Calculated properties

Crystal; Symmetry; Case; Functional; Remark; Result; lab value
ZrTiSn2S2Se6; Cm; -; MVS; -; reciprocal of the direction-averaged inverse hole effective mass 0.656 mₑ; -
NbZr3Ti2N6; P-3m1; -; HSE; -; theoretical VBM–CBM gap 0.0 eV; -
HfNbCN; P4/mmm; -; BEEF-vdW; -; lowest zone-center optical phonon frequency (negative if imaginary) 165.2 cm^-1; -
potassium aurate(III); Cmcm; +1.5% isotropic strain within the (001) plane; GGA-PBEsol; -; theoretical VBM–CBM gap 1.5 eV; -
TiTaZn2; P4/mmm; -; PBEsol+SOC; -; "DOS within ~0.2 eV of EF 0.711 states/eV per atom; largest magnitude of the atomic orbital moment μL 0.009 Bohr magnetons"; -
Rb3ReO4; I-42m; at the lattice parameters of Cs3ReO4; GGA-PBEsol; -; ε(0) 15; -
iridium(IV) oxide; P42/mnm; uniaxial [001] strain of -3%; GGA-PBEsol; -; "DOS within ~0.2 eV of EF 0.472 states/eV per atom; Drude ħω_p (rms average over x, y and z) 3.967 eV; intraband plasma energy for polarisation parallel to the basal plane 4.359 eV; ħω_p,c 3.037 eV; direction-averaged ρλ 11.81 10⁻¹⁶ Ω m²; in-plane ρ0 × λ (⊥ c) 10.21 10⁻¹⁶ Ω m²"; -
L12 Ni3Fe; -; -; AM05; -; total magnetic moment per atom 1.2 Bohr magnetons per atom; saturation moment per atom = 1.2 μB (Cu3Au type, ordered, approximate)
NiSiS3; C2/m; -; LDA; doubtful: it includes the strain energy of another functional's geometry; formation energy -0.6 eV per atom; -
In5PBi2Sb2; R3m; -; GGA-PBEsol; -; lowest zone-center optical phonon frequency (negative if imaginary) 19.05 cm^-1; -
Al7P2As5; R3m; -; GGA-PBEsol; -; "speed of sound (shear waves, polycrystal) 3.509 km/s; ΘD (elastic) 414.0 K"; -
CsMg4P3; P4/mmm; on the lattice of CsMg4As3; r²SCAN; without LO-TO splitting; ω_max(Γ) 347 cm^-1; -
Bi3InS6; R3m; +4.5% isotropic strain within the (0001) plane; PET-MAD-S 1.6+D3(BJ) (machine-learned potential); -; average volume per atom 26 Å^3/atom; -
Sr3AsCl3; Pm-3m; -; r²SCAN; doubtful: two programs disagree under PBEsol; "average lattice thermal conductivity at room temperature 3.415 W m-1 K-1; average κL at room temperature (isotopically pure) 3.432 W m-1 K-1"; -
Be2Zn3CdSe3STe2; P1; -; r²SCAN; -; "theoretical density 5.139 g/cc; average nearest-neighbour interatomic distance 2.344 Å; a-axis length 6.932 Å; b 6.955 Å; length of lattice vector c 6.959 Å; mean bond length at the Se site for 4-fold coordination 2.440 Å"; -
BaLaSn2O6; Fm-3m; -; HSE; -; bulk modulus K 130 GPa; -
Cs2KAlCl6; Fm-3m; -; PET-OMat-S (machine-learned potential); -; average volume per atom 32 Å^3/atom; -
δ-AuSn; P63/mmc; uniaxial [11-20] strain of +1%; HSE12s; -; theoretical VBM–CBM gap 0.0 eV; unstrained AuSn (B8_1, P63/mmc): band gap = 0 eV (a metal, no gap)
antiperovskite Ca3SnO; Pm-3m; -; r²SCAN; -; "ν_VRH 0.169; longitudinal wave velocity of the polycrystalline aggregate 5.856 km/s; speed of sound (shear waves, polycrystal) 3.697 km/s; ΘD (elastic) 429.1 K"; -
Ta2Mo2CN; Pm; -; r²SCAN; -; "e-ph coupling constant 0.540; mean free path le of conduction electrons at room temperature 5.308 nm"; -
Cs4Sn3PbSb4; P3m1; -; GGA-PBEsol; -; average volume per atom 40 Å^3/atom; -
magnesium selenide; P42/mnm; -; HSE; -; theoretical VBM–CBM gap 3.6 eV; MgSe (zinc blende, F-43m): band gap = 4.05 eV (300 K)
ZnCd3SeTe3; R3m; -; GGA-PBEsol; -; average volume per atom 31 Å^3/atom; -
Ag2GeTe2Se; Cmc21; -; HSE; -; "theoretical smallest valence-to-conduction band gap at the same k-point 0.766 eV; reciprocal of the direction-averaged inverse hole effective mass 0.700 mₑ"; -
Ta3Nb2CN4; P-6m2; -; SCAN; -; formation energy -1.1 eV per atom; -
TaRu3; Pm-3m; -; SevenNet-0 (machine-learned potential); -; largest normal-mode wavenumber at the simulation cell's Brillouin-zone center 230.8 cm^-1; -
Pb4SbBiO; I4mm; -; r²SCAN; without LO-TO splitting; ω_max(Γ) 305 cm^-1; -
ZnCd2Se3; P3m1; -; r²SCAN; -; theoretical VBM–CBM gap 1.1 eV; ZnCd2Se3 (alloy, P63mc): band gap = 1.99 eV (295 K, photoluminescence)
dizinc stannate; I-42m; -; GGA-PBEsol; -; formation energy -1.4 eV per atom; -
YZn3N3; P63/mmc; -; HSE; -; average volume per atom 12 Å^3/atom; -
HfS3; P21/m; -; r²SCAN+D3(BJ); -; "a-axis length 5.096 Å; b 3.595 Å; length of lattice vector c 8.976 Å; theoretical density 5.594 g/cc; average nearest-neighbour interatomic distance 2.329 Å; lattice angle β of the conventional cell 97.33 deg"; a = 5.114, b = 3.608, c = 8.974 Å (monoclinic ZrSe3-type, powder XRD, on the paper's own axes), density = 5.7 g/cm³
Cu2MnSnSSe3; Cm; -; PBEsol+DMFT; -; "maximum dynamically screened moment of a d shell in the paramagnetic state 4.455 Bohr magnetons; maximum equal-time d-shell moment 4.501 Bohr magnetons"; -